Simulation summary

PBE run on ZrSSe, sheet, biaxial in-plane strain ε = +0.5% finished: me* = 0.42 m_0
PBE+D3(BJ) run on TlInS3 (R3m) finished: ΔHf = -0.4 eV/atom
GFN1-xTB (tight binding) run on ordered Hf₀.₂₅Ti₀.₇₅O₂ (C2/m, #12), uniaxial strain ∥ [001]: -1.5% finished: average volume per atom = 10 Å³ per atom
PBEsol run on TiSn₂SiO₈ (P3m1, #156) finished: cell parameter a = 5.875 Å, unit-cell parameter c = 9.763 Å, mass per unit volume = 2.511 g/cc, average nearest-neighbor distance ⟨dNN⟩ = 1.738 Å, shortest Ti–neighbor distance in the first coordination shell = 1.774 Å, largest Ti–ligand distance in the first coordination shell = 1.805 Å
PBE+D3 run on trigonal BaSi2 (P-3m1) (remark: without LO-TO splitting) finished: highest-frequency Γ mode without LO–TO splitting = 403 cm^-1 [experimental value: BaSi2 (orthorhombic, Pnma): highest zone-centre phonon 486 cm⁻¹ (film, Raman microscopy)]
PBE run on CuGaF4 (Cmmm), at 1 GPa (remark: doubtful) finished: DOS within ~0.2 eV of EF = 0.241 states/eV per atom
PBEsol run on Ga₆AsSb₅ (Pm, #6) finished: mass per unit volume = 5.536 g/cc, average nearest-neighbor distance ⟨dNN⟩ = 2.581 Å, cell parameter a = 7.396 Å, b-axis length = 4.276 Å, unit-cell parameter c = 10.45 Å, β angle of the conventional unit cell = 90.05 degrees
PBE run on hexagonal FeTe (P63/mmc) finished: net magnetization = 0.9 μ_B/atom